## SiO2 (Fd-3m)
DFT-PBE results
calculated smallest direct gap: 5.422 eV
measured: SiO2 (P42/mnm): optical gap = 8.75 eV (single crystal, 290 K, optical absorption threshold)

## Mg3CdZn2S6 (P3m1, No. 156)
HSE06@PBE results
calculated smallest direct gap: 3.014 eV